Computed values

rVV10 gives C20H20AsF6O4S12 (space group P-1) (at 1 GPa) a lattice parameter along the a axis of 5.401 angstrom, a b-axis lattice constant of 9.208 angstrom, a length of lattice vector c of 15.64 angstrom, a density of 2.111 g/cm³, a mean NN distance of 1.352 angstrom and a shortest bond length from H to its first coordination sphere of 1.092 angstrom. Measurements on C20H20AsF6O4S12 (P-1) find a = 5.752, b = 9.428, c = 15.874 Å (single crystal, 293 K, single-crystal X-ray diffraction, on the paper's own axes).

PBEsol predicts that Ti2Co4CuNi (space group P4/mmm) (at 10 GPa) has a lattice parameter along the a axis of 3.564 angstrom, a length of lattice vector c of 13.59 angstrom, a density of 8.730 g/cm³, a mean NN distance of 2.455 angstrom and a mean distance d_avg of the 12 nearest atoms from the Ni site of 2.482 angstrom.